Q: What does r²SCAN give for an Ag_{Cu} center in chalcopyrite CuAlSe2 (25% Ag doping)?
A: The computed widest gap near the Fermi level is 1.450 eV and the computed gap between filled and empty levels is 1.450 eV.
As measured, undoped CuAlSe2 (chalcopyrite, I-42d) has a band gap of 2.67 eV (298 K).

Task: estimate the HSE result for a sheet of WSe2.
Answer: computed widest gap near the Fermi level 2.197 eV and computed gap between filled and empty levels 2.197 eV

Q: What does r2SCAN+rVV10 give for a Pb_{Tl} center (next to 3 S) in Tl3SCl (No. 12) (sublattice concentration 1/18)?
A: The computed widest gap near the Fermi level is 0.341 eV and the computed gap between filled and empty levels is 0.000 eV.

Q: What does r2SCAN+D3(BJ)-ATM give for a neutral Li_{i} center in AgS2 (No. 13) (24 atoms per supercell)?
A: The computed widest gap near the Fermi level is 0.962 eV and the computed gap between filled and empty levels is 0.000 eV.

Q: What does r2SCAN+rVV10 give for ScGa4Al3N8 (No. 8)?
A: The computed widest gap near the Fermi level is 3.199 eV and the computed gap between filled and empty levels is 3.199 eV.

Q: What does HSE give for Zn substituting for Al (4-fold site) in CaAl2SiO6 (Cc) (1 in 8)?
A: The computed widest gap near the Fermi level is 4.156 eV, the computed gap between filled and empty levels is 1.873 eV, the net spin moment of the cell is 1 μB and the largest spin moment on one atom is 0.718 μB.

Q: What does HISS give for a neutral V_{Bi} center in KP2BiS6 (No. 4) (40 atoms per supercell)?
A: The computed widest gap near the Fermi level is 1.763 eV, the computed gap between filled and empty levels is 1.492 eV, the net spin moment of the cell is 1 μB and the largest spin moment on one atom is 0.290 μB.
As measured, KP2BiS6 (P21) has an optical gap of 2.3 eV (give or take 0.1, at room temperature, by diffuse reflectance, on a powder).

Q: What does WC give for a Re_{Zn} center (site 2 of 2) in 4H-ZnS (sublattice concentration 1/16)?
A: The computed widest gap near the Fermi level is 1.166 eV and the computed gap between filled and empty levels is 0.000 eV.
As measured, undoped ZnS (4H, P63mc) has a band gap of 3.85 eV.

Q: What does HSE12s give for LiPVO4F (No. 2)?
A: The computed widest gap near the Fermi level is 4.235 eV and the computed gap between filled and empty levels is 4.235 eV.

Task: estimate the DFT-LDA result for a Cl_{Te} center (site 6 of 6) in Cd3HgZn2Te6 (No. 1) (sublattice concentration 1/18).
Answer: computed widest gap near the Fermi level 0.416 eV and computed gap between filled and empty levels 0.000 eV

Q: What does HSEsol give for a neutral Ti_{Hf} center in a sheet of HfTiSSe3 (36 atoms per supercell)?
A: The computed widest gap near the Fermi level is 0.630 eV and the computed gap between filled and empty levels is 0.630 eV.

Task: estimate the r2SCAN+rVV10 result for a neutral In_{Mg} center in MgInF5 (No. 15) (28 atoms per supercell).
Answer: computed widest gap near the Fermi level 4.848 eV and computed gap between filled and empty levels 0.000 eV

Task: estimate the DD-r2SCANH result for S substituting for Br (site 3 of 6) in RbGaBr6 (P1) (1 in 18) (remark: doubtful).
Answer: computed widest gap near the Fermi level 4.100 eV

Q: What does TM give for a Bi_{Se} center in a sheet of ScAgP2Se6 (sublattice concentration 1/18)?
A: The computed widest gap near the Fermi level is 0.970 eV and the computed gap between filled and empty levels is 0.000 eV.

Q: What does GGA-PBEsol give for a Zn_{Al} center (site 2 of 2) in defect chalcopyrite CdAl2S4 (sublattice concentration 1/10)?
A: The computed widest gap near the Fermi level is 2.632 eV and the computed gap between filled and empty levels is 0.000 eV.
Measurements on undoped CdAl2S4 (tetragonal, I-4) find a band gap of 4.2 eV (approximate).

Task: estimate the GGA-PBEsol result for a H_{O} center in cubic Gd2O3 (sublattice concentration 1/24).
Answer: computed widest gap near the Fermi level 2.771 eV and computed gap between filled and empty levels 0.074 eV
Experiment gives undoped Gd2O3 (bixbyite, Ia-3) a band gap of 5.3 eV.